DFT results

- BiYCaBaO6 (#216): DFT (LDA) calculated Eg (direct) 2.075 eV
- delafossite InCuO2 (#166), (0001)-plane biaxial strain: -1%: DFT (PBE) calculated Eg (direct) 0.681 eV
- rhombohedral BaTiO3 (R3m), +2% biaxial strain in the (0001) plane, other dimensions held: GW (G0W0 from LDA) calculated Eg (direct) 4.707 eV; vs expt.: unstrained BaTiO3 (tetragonal, P4mm): smallest direct gap = 3.13 eV (single crystal, 298 K, from k^2 extrapolation, optical absorption edge)
- Y3Sc2AlN6 (yttrium scandium aluminum nitride) (#156): DFT (LDA) (remark: doubtful: the gap is so narrow that the bands may be crossed or inverted) calculated Eg (direct) 0.893 eV
- ordered Ge0.25Si0.75O2 (#5), (001)-plane biaxial strain: +2.4%: DFT (LDA) calculated Eg (direct) 4.681 eV
- In3AlSb4 (Pmm2), -0.75% biaxial strain in the (100) plane: optB88-vdW (remark: doubtful: the gap is so narrow that the bands may be crossed or inverted) calculated Eg (direct) 0.087 eV
- In3GaN4 (Pm), +0.75% biaxial strain in the (001) plane: DFT (LDA) (remark: doubtful: the gap is so narrow that the bands may be crossed or inverted) calculated Eg (direct) 0.115 eV
- ordered AgAl0.5Ga0.5Se2 (#82): DFT (PBEsol) calculated Eg (direct) 0.649 eV
- WSSe (#164): GW (G0W0 from PBE) (remark: doubtful) calculated Eg (direct) 2.206 eV; vs expt.: WSSe (alloy, P63/mmc): optical gap = 1.77 eV (1 layer, micro-photoluminescence peak)
- zinc-blende CdTe (#216), +2.4% axial strain along [110] at fixed cross-section: GLLB-SC calculated Eg (direct) 1.177 eV; vs expt.: unstrained CdTe (F-43m): band gap = 1.56 eV (bulk)
- Sb2SSeTe (#160): DFT (LDA) calculated Eg (direct) 0.326 eV
- TlI (thallium iodide) (#194): GW (G0W0 from PBE) calculated Eg (direct) 4.051 eV; vs expt.: TlI (Cmcm): band gap = 2.79 eV
- Pb2TiSnO6 (lead titanium tin oxide) (#123): DFT (PBEsol) calculated Eg (direct) 1.808 eV
- Y3TlZnP4 (yttrium thallium zinc phosphide) (#215), pressurized to 3 GPa: HSE06@PBE calculated Eg (direct) 2.128 eV
- ordered W0.5Mo0.5S1.5Te0.5 (#156), (0001)-plane biaxial strain: +2%: PBE0@PBE (remark: doubtful: the step to a band edge, which was taken from another method's bands, may not hold here) calculated Eg (direct) 2.146 eV
- Lu2TaPO8 (Cm): DFT (PBE) calculated Eg (direct) 3.374 eV
- SnCs2BrClI4 (#107): HSE03 calculated Eg (direct) 1.106 eV
- HfZrO4 (Pc), +1.5% biaxial strain in the (001) plane: DFT (PBE) calculated Eg (direct) 3.777 eV
- hexagonal diamond Si (P63/mmc): PBEsol0 calculated Eg (direct) 2.356 eV; vs expt.: Si (diamond structure, Fd-3m): smallest direct gap = 3.35 eV (at Gamma point)
- Cd2GeSiO6 (R3): HSE06@PBE calculated Eg (direct) 3.441 eV
- PbHgS2 (lead mercury sulfide) (#156): HSE06@PBE calculated Eg (direct) 1.738 eV
- h-BN-type MgO: RPBE calculated Eg (direct) 3.157 eV; vs expt.: MgO (Fm-3m): band gap = 7.8 eV
- LiBiNF (R3m): PBE+D3(BJ) calculated Eg (direct) 1.736 eV
- NaCl-type KBr: GW (G0W0 from PBE) calculated Eg (direct) 7.153 eV; vs expt.: band gap = 7.4 eV